Calculated properties

Task: estimate the r²SCAN-L result for Zr_V (site 2 of 2) in Ag2V4O11 (P-1) (1 out of 8) (remark: doubtful: the cells may differ in a second way, such as a distortion that only some of them made, so their differences needn't come from the stated change).
Answer: theoretical widest gap near the Fermi level 0.814 eV and theoretical gap between filled and empty levels 0.554 eV
Measurements on Ag2V4O11 (C2/m) find a band gap of 2.1 eV (nanostructure, UV-vis absorption).

Q: What does r²SCAN+SOC give for the (110) surface plane of Zr2Ru3PdSi3 (Amm2) (3.5 Å thick film)?
A: The work function is 3.97 eV.

Task: estimate the PBEsol+SOC result for Rh2CoAl (Fm-3m).
Answer: magnetic moment 0.74 μB per atom

Q: What does HSE06 hybrid DFT give for the (110) surface plane of HfFeRhAl (F-43m) (8.6 Å thick film) (remark: doubtful: it includes the strain energy of another functional's geometry)?
A: The surface energy is 1.96 J/m².

Task: estimate the r2SCAN meta-GGA result for F substituting for Cl in YbH2O2Cl (P21/m) (1 in 4) (remark: doubtful).
Answer: substitution energy -1.71 eV

Q: What does r2SCAN meta-GGA give for a neutral Zr vacancy in Mg3Hf3Zr (P63/m) (28-atom cell, from the pure elements)?
A: The formation energy is 2.82 eV.

Q: What does r²SCAN+rVV10 give for Cs2MnSe2 (Ibam) (remark: not the ground state)?
A: The largest spin moment on one atom is 4.450 μB.

Q: What does HSE06+D3(BJ) give for ordered Si0.75Ge0.25S (Cm)?
A: The theoretical band gap is 0.65 eV.

Q: What does GGA-PBEsol give for the (11-20) surface plane of CoPt2Pd (R-3m) (8.1 Å thick film)?
A: The density of states within about 0.2 eV of the Fermi level is 1.339 states/eV per atom, the spin polarisation near the Fermi level is -28.21 % and the largest spin moment on one atom is 2.143 μB.

Q: What does HISS give for the (11-20) surface plane of CoPt2Ni (R-3m) (8.0 Å thick film)?
A: The density of states within about 0.2 eV of the Fermi level is 0.238 states/eV per atom, the spin polarisation near the Fermi level is -31.56 % and the largest spin moment on one atom is 2.458 μB.

Q: What does r2SCAN meta-GGA give for Ge_Ga (site 2 of 3) in ordered In0.25Ga0.75Sb (Pm) (1 out of 12)?
A: The lattice constant a is 7.234 Å, the lattice constant b is 4.419 Å, the lattice constant c is 7.677 Å, the mean distance from the doped site to its 4 nearest neighbours is 2.726 Å and the change in volume per atom is 0.979 %.

Q: What does r2SCAN meta-GGA give for Co_In in In6Ga2PtO8 (Fm-3m) (1 out of 12)?
A: The lattice constant a is 9.979 Å, the mean distance from the doped site to its 5 nearest neighbours is 2.207 Å and the change in volume per atom is -1.504 %.